First-principles data

Q: What does hybrid DFT (HSE06) give for Sc2Se3 (Fddd)?
A: The volume is 24.2 Å³/atom.

Task: estimate the DFT (r2SCAN) result for CoCu3Ga6 (P3m1, No. 156).
Answer: volume 14.3 Å³/atom

Experiment gives FeP4 (C2221) a volume of 14.13 Å³/atom (diffraction).
Task: estimate the r2SCAN+rVV10 result for FeP4 (C2221).
Answer: volume 14.0 Å³/atom

Q: What does DFT (r2SCAN) give for BaLa2O2 (I4/mmm, No. 139) (without spin polarization)?
A: The volume is 34.9 Å³/atom.

Task: estimate the DFT (r2SCAN) result for Er5GeS4 (I4/m, No. 87).
Answer: volume 21.1 Å³/atom

Task: estimate the DFT (r2SCAN) result for Ge4La3Pd7 (C2/m, No. 12).
Answer: volume 19.2 Å³/atom

Q: What does DFT (r2SCAN) give for La3RuSr (Cmmm, No. 65)?
A: The volume is 38.0 Å³/atom.

Task: estimate the rev-vdW-DF2 result for LaOSbSe2 (P4/nmm, No. 129).
Answer: volume 24.1 Å³/atom

In the lab, FeO (R-3m) shows a volume of 10.05 Å³/atom (10 K, diffraction).
Q: What does r2SCAN+U give for FeO (Immm, No. 71)?
A: The volume is 10.2 Å³/atom.

Q: What does DFT (r2SCAN) give for Be4MoTa (P-3m1, No. 164)?
A: The volume is 10.9 Å³/atom.

Q: What does r2SCAN+rVV10 give for As2SSe2 (C2/m, No. 12)?
A: The volume is 23.7 Å³/atom.

As measured, ErPd2Si2 (I4/mmm) has a volume of 16.34 Å³/atom (diffraction).
Task: estimate the DFT (r2SCAN) result for ErPd2Si2 (I4/mmm).
Answer: volume 16.7 Å³/atom

Q: What does DFT (r2SCAN) give for AlTa3 (Pm-3n, No. 223)?
A: The volume is 17.4 Å³/atom.

Q: What does DFT (r2SCAN) give for Pr2Ni3Ge5 (Ibam)?
A: The volume is 17.3 Å³/atom.

Task: estimate the DFT (r2SCAN) result for BaLa2Ru (R-3m).
Answer: volume 39.8 Å³/atom

Q: What does DFT (r2SCAN) give for O11Sr4V4 (R-3m, No. 166)?
A: The volume is 13.1 Å³/atom.

Q: What does r2SCANh give for Ge8HgMg15N32Si8 (P1, No. 1)?
A: The volume is 11.1 Å³/atom.

Q: What does DFT (r2SCAN) give for CuO36Zn35 (P3m1, No. 156)?
A: The volume is 11.8 Å³/atom.

Task: estimate the DFT (r2SCAN) result for CsO6TaW (Ima2, No. 46).
Answer: volume 15.7 Å³/atom

Q: What does DFT-PBEsol give for Sb3Sc4Se (Cmmm, No. 65)?
A: The volume is 23.3 Å³/atom.

Task: estimate the DFT (r2SCAN) result for La3NiPt (R3).
Answer: volume 26.8 Å³/atom

Q: What does r2SCAN+rVV10 give for As2S5Sr2 (Pca21, No. 29)?
A: The volume is 24.1 Å³/atom.

Task: estimate the DFT (r2SCAN) result for alpha-ThSi2-type LaSi2 (I41/amd, No. 141) (without spin polarization).
Answer: volume 21.9 Å³/atom

Q: What does DFT (r2SCAN) give for Co2Fe8Ga (C2/m, No. 12)?
A: The volume is 11.8 Å³/atom.